Simulation summary

According to SevenNet-0 (machine-learned potential), TaTiBa2O6 [P4/mmm] (under +2.25% shear between [100] and [001]) (remark: without LO-TO splitting) has a highest zone-center phonon frequency of 475 cm⁻¹.
At the PET-MAD-S 1.6 (machine-learned potential) level, GaNaF4 [I-4m2] (remark: without LO-TO splitting) shows a highest zone-center phonon frequency of 624 cm⁻¹.
At the PBE level, NbAs [I41md] (on the lattice of NbP) (remark: without LO-TO splitting) shows a highest zone-center phonon frequency of 309 cm⁻¹. In the lab, NbAs (I41md) shows a highest zone-centre phonon of 268 cm⁻¹ (at room temperature, by Raman spectroscopy, on a single crystal).
At the PBE+D3 level, NaAgClBr [R3m] (+3% biaxial strain in the (0001) plane) (remark: without LO-TO splitting) shows a highest zone-center phonon frequency of 161 cm⁻¹.
At the PBE level, Lu [P6_3/mmc] (remark: without LO-TO splitting) shows a highest zone-center phonon frequency of 122 cm⁻¹.
According to PBEsol, CaMg2Sb2 [P-3m1] (+2.4% biaxial strain in the (10-10) plane, other dimensions held) (remark: without LO-TO splitting) has a highest zone-center phonon frequency of 234 cm⁻¹.
According to PBE+D3(BJ), wurtzite InAs [P6_3mc] (remark: without LO-TO splitting) has a highest zone-center phonon frequency of 219 cm⁻¹. Experiment gives InAs (P63mc) a highest zone-centre phonon of 217.2 cm⁻¹ (nanostructure, 78 K, Raman scattering).
According to PET-OMat-S (machine-learned potential), Ga2PAs [P3m1] (ε_biax = -2% in the (10-10) plane) (remark: without LO-TO splitting) has a highest zone-center phonon frequency of 348 cm⁻¹.
According to PBE, ZrHfC2 [P4/mmm] (-4.5% [100] uniaxial strain) (remark: without LO-TO splitting) has a highest zone-center phonon frequency of 550 cm⁻¹.
According to rev-vdW-DF2, GeC [P6_3/mmc] (P = 1 GPa) (remark: without LO-TO splitting) has a highest zone-center phonon frequency of 849 cm⁻¹.
According to MACE-MPA-0+D3(BJ) (machine-learned potential), KNaH2Te2 [Pm] (remark: doubtful: it relaxed to a cell whose proportions differ from the given one's by over 8%; without LO-TO splitting) has a highest zone-center phonon frequency of 2089 cm⁻¹.
According to PBEsol, a free-standing 2D crystal of Bi2S3 (remark: without LO-TO splitting) has a highest zone-center phonon frequency of 264 cm⁻¹.